At the LDA level, GeSi2O6 [C2, no. 5] (+1.6% uniaxial strain along [001], other dimensions held) shows a theoretical band gap of 5.17 eV. According to r²SCAN, ordered Ge0.375Si0.625 [Cm, no. 8] has a theoretical band gap of 0.56 eV. According to PBE+rVV10L, Zn6SeS2Te3 [P31m, no. 157] has a theoretical band gap of 0.29 eV. According to GGA-PBE, Ge3N4 [P31c, no. 159] has a theoretical band gap of 1.98 eV. According to r²SCAN, SnGeC2 [Cm] has a theoretical band gap of 2.17 eV. According to GGA-PBEsol, YRe2SiC [Cmcm, no. 63] (+3% shear strain between [001] and [010]) has a theoretical band gap of 0.00 eV. According to HSEsol, CrNbO4 [I-4m2, no. 119] (+1% biaxial strain in the (110) plane) has a theoretical band gap of 1.91 eV. Experiment gives unstrained CrNbO4 (alloy, P42/mnm) a band gap of 2.39 eV (UV-vis diffuse reflectance). At the WC level, ordered Cd0.1Zn0.9 [Amm2, no. 38] (+0.75% biaxial strain in the (001) plane) shows a theoretical band gap of 0.00 eV.